Calculated properties

crystal & symmetry & system & theory & remark & result & experiment \\
\hline
PtSeTe & - & sheet & r2SCAN & doubtful & E_vac − E_VBM 5.9 eV & - \\
Ta4GaTe4Se4 & #216 & - & r2SCAN & - & lattice parameter a 10.96 Å; density 8.171 g cm⁻³; mean NN distance 2.559 Å & a = 10.842 Å (295 K, diffraction) \\
Zr3Ti3WN7 & #8 & - & MACE-MPA-0 (machine-learned potential) & - & B_0 241 GPa & - \\
Sr2ZrTiO6 & #99 & - & SevenNet-0 (machine-learned potential) & - & heat of formation -3.2 eV/atom & - \\